DFT results

* H4NI (P4/nmm, no. 129): HSE06+D3 computed maximum gap around the Fermi energy 4.800 eV, computed HOMO-LUMO gap 4.800 eV
* In2ZnCu2S5 (P1, no. 1), point defect Tl_In (site 1 of 2), sublattice concentration 1/8: CAM-B3LYP (remark: doubtful) computed maximum gap around the Fermi energy 3.764 eV
* BaNCOI (Pnma, no. 62), point defect Si_C, sublattice concentration 1/8: DD-RSH-CAM computed maximum gap around the Fermi energy 5.148 eV, computed HOMO-LUMO gap 5.148 eV
* GeAs2, two-dimensional structure: DFT-HSE06 computed maximum gap around the Fermi energy 1.902 eV, computed HOMO-LUMO gap 1.902 eV
* AlMgNO (Pca21, no. 29), point defect Cu_Mg, sublattice concentration 1/8: DFT-HSE06 computed maximum gap around the Fermi energy 2.242 eV, computed HOMO-LUMO gap 2.242 eV, net spin magnetization integrated over the cell 1 μB, largest atomic spin magnetic moment 0.679 μB
* Zn4S3Se (Cm, no. 8), neutral point defect V_S (site 1 of 6), supercell size: 32 atoms: DFT-PBEsol computed maximum gap around the Fermi energy 1.592 eV, computed HOMO-LUMO gap 1.592 eV
* Zn3Cd3Se5Te (P3m1, no. 156): DD-r2SCANH computed maximum gap around the Fermi energy 1.752 eV, computed HOMO-LUMO gap 1.752 eV
* N5S5Cl (C2/c, no. 15), point defect As_N (site 1 of 3), sublattice concentration 1/20: r2SCAN0 computed maximum gap around the Fermi energy 2.826 eV, computed HOMO-LUMO gap 2.826 eV
* β-AlAgO2, point defect Ga_Ag, with 12.5% gallium: HISS computed maximum gap around the Fermi energy 2.197 eV, computed HOMO-LUMO gap 2.197 eV [measured: undoped AlAgO2 (Pna21): band gap = 2.83 eV]
* La2Si2O7 (P1, no. 1), point defect N_O (site 11 of 14), sublattice concentration 1/28: DFT-HSE06 (remark: doubtful) computed maximum gap around the Fermi energy 2.849 eV
* Pb4GeTe5 (C2/m, no. 12): DFT-HSE06 computed maximum gap around the Fermi energy 1.046 eV, computed HOMO-LUMO gap 1.046 eV
* 1T-SnSe2: r2SCAN50 computed maximum gap around the Fermi energy 3.372 eV, computed HOMO-LUMO gap 3.372 eV [measured: band gap = 1.02 eV]
* TiHfGe2O8 (Pm, no. 6), point defect S_O (site 1 of 8), with 6.25% sulfur: DFT-HSE06 computed maximum gap around the Fermi energy 2.562 eV, computed HOMO-LUMO gap 2.562 eV
* Ag2SrTe2 (I4/mmm, no. 139), neutral point defect V_Ag, supercell size: 25 atoms: SCAN+rVV10 computed maximum gap around the Fermi energy 0.940 eV, computed HOMO-LUMO gap 0.000 eV
* SiC, two-dimensional structure: DFT (LDA) computed maximum gap around the Fermi energy 2.512 eV, computed HOMO-LUMO gap 2.512 eV
* Ga2S2Te (I41md, no. 109), point defect B_Ga, sublattice concentration 1/12: DFT-PBEsol computed maximum gap around the Fermi energy 1.867 eV, computed HOMO-LUMO gap 1.867 eV